Calculated properties

Within rVV10, a sheet of PdTaNbTe6 is found to have an electron work function of 4.63 eV.
Within DFT (PBEsol), trigonal Al3BN6Y2 in P3m1 is found to have a hole effective mass (harmonic mean over directions) of 0.889 mₑ.
monoclinic Ag5F13Ti2 in C2/m (biaxial ε_∥ = +1.5%, (001) plane) was studied in DFT (PBEsol) (remark: doubtful), where its hole effective mass (harmonic mean over directions) equals 4.865 mₑ.
As measured, unstrained ClNa (Fm-3m) has a volume of 21.99 Å³/atom (293 K, diffraction). rock-salt ClNa ([111] axis strained uniaxially by -3%) was studied in DFT (PBEsol), where its volume equals 21.6 Å3/atom.
Experimentally, C (Fd-3m) at ambient pressure has a volume of 5.67 Å³/atom (303 K, diffraction). Within PET-OMat-S (machine-learned potential), rhombohedral C in R-3 (2.5 GPa) is found to have a volume of 5.6 Å3/atom.
Within DFT (PBEsol), Zn4ZrP2As2 in P4/mmm (-1% biaxial strain in the (001) plane) is found to have a strain perpendicular to the (001) plane of 0.590 %.
orthorhombic GeO4Pb in Cmmm was studied in DFT (PBE), where its lowest q = 0 optical phonon frequency ν_opt (minus sign if imaginary) equals 47.76 cm⁻¹.
Within DFT (r2SCAN), orthorhombic AgW in Cmmm (remark: without LO-TO splitting) is found to have a highest phonon wavenumber at q = 0 (without LO–TO splitting) of 171 cm⁻¹.
SnGe9Si2 in P3m1 (+2.4% biaxial strain in the (0001) plane) was studied in DFT (PBEsol), where its strain energy per atom equals 12.13 meV per atom and its average in-plane normal stress (+ tensile, − compressive) equals 3.397 GPa.
orthorhombic AsLi3O4 in Pmn21 was studied in HSE06@PBE, where its theoretical VBM–CBM gap equals 6.15 eV.
Within SCAN, WMoC in Pnc2 (+3% uniaxial strain along [100]) is found to have a density of states N(E) averaged over approximately E_F ± 0.4 eV of 0.494 states/eV per atom.
Within HSE06@PBE, monoclinic GeO4Si in P21 (biaxial ε_∥ = +0.75%, (001) plane) is found to have a theoretical E_g^dir of 5.896 eV.
Within PET-OMat-S (machine-learned potential), orthorhombic P4Re3V in Pmm2 is found to have a bulk modulus B of 225 GPa.
Al2PBi in R-3m (-2.4% biaxial strain in the (0001) plane) was studied in DFT (PBEsol), where its volume equals 20.0 Å3/atom.
trigonal Ge3Pb2Si in P3m1 was studied in DFT (PBEsol), where its density of states N(E) averaged over approximately E_F ± 0.4 eV equals 0.320 states/eV per atom.
Within GFN1-xTB (tight binding), orthorhombic Mo2NbS8W in Pmm2 ([100] axis strained uniaxially by +1.6%) is found to have a theoretical VBM–CBM gap of 0.00 eV.